{"formula": "ordered KIn0.5Ga0.5S2", "sg": "Pc, #7", "xc": "WC", "remark": "doubtful: it includes the strain energy of another functional's geometry", "formation energy [eV atom⁻¹]": -1.0}
{"formula": "Cu12Ga3Ge", "sg": "Fmm2, #42", "xc": "DFT (r2SCAN)", "calculated density [g/cc]": 8.875, "avg. NN distance rNN [Å]": 2.564, "a-axis lattice constant [Å]": 8.369, "b lattice parameter [Å]": 10.36, "c lattice constant [Å]": 9.014, "average nearest-neighbor distance around Ge (CN = 12) [Å]": 2.589}
{"formula": "Sr3Ta2TiO9", "sg": "P-3m1, #164", "case": "neutral strontium-site vacancy (site 1 of 2), 45 atoms per supercell, pure elements as reference", "xc": "DFT (r2SCAN)", "formation energy [eV]": 1.8}
{"formula": "Y8SbB18", "sg": "C2/c, #15", "case": "pair in the far arrangement", "xc": "DFT (PBEsol)", "density of states within about 0.4 eV of the Fermi energy [states/eV per atom]": 0.279}
{"formula": "MgZn3O4", "sg": "P21/m", "xc": "PBE0", "calculated largest energy gap near the Fermi level [eV]": 4.138, "calculated highest occupied to lowest unoccupied eigenvalue gap [eV]": 4.138, "measured": "MgZn3O4 (alloy, P63mc): band gap 3.83 eV (film, optical absorption)"}
{"formula": "cubic perovskite strontium ferrate(IV)", "case": "substitutional nickel on the iron site, 1 of 8 replaced", "xc": "r2SCAN+rVV10", "density of states within about 0.4 eV of the Fermi energy [states/eV per atom]": 0.128, "near-EF spin polarization [%]": 21.09, "M_tot per cell [μ_B]": 27.52, "largest atomic spin magnetic moment [μ_B]": 3.167}
{"formula": "Heusler UNi2Sn", "xc": "DFT (PBEsol)", "a-axis lattice constant [Å]": 6.378, "measured": "a = 6.485 Å"}
{"formula": "RuRhCoAl", "sg": "P3m1", "case": "(11-20) surface, 8.2 Å film", "xc": "HISS", "calculated E_gap [eV]": 0.0}
{"formula": "SrIrIn2", "case": "(001)-oriented slab, ca. 8 Å thick", "xc": "DFT (r2SCAN)", "remark": "doubtful", "density of states within about 0.2 eV of the Fermi energy [states/eV per atom]": 0.519}
{"formula": "RuPdGa2", "sg": "P4/mmm, #123", "case": "(110) surface plane, 4.3 Å slab", "xc": "hybrid DFT (HSE06)", "remark": "doubtful", "density of states within about 0.2 eV of the Fermi energy [states/eV per atom]": 0.570}
{"formula": "MgPbSe2", "sg": "C2/m, #12", "xc": "DFT (r2SCAN)", "a-axis lattice constant [Å]": 13.64, "b lattice parameter [Å]": 4.109, "c lattice constant [Å]": 7.298}
{"formula": "RaAs2O6", "sg": "P-31m, #162", "case": "(10-11) surface plane, 13.9 Å slab", "xc": "DFT (PBEsol)", "surface energy [J/m2]": 0.5}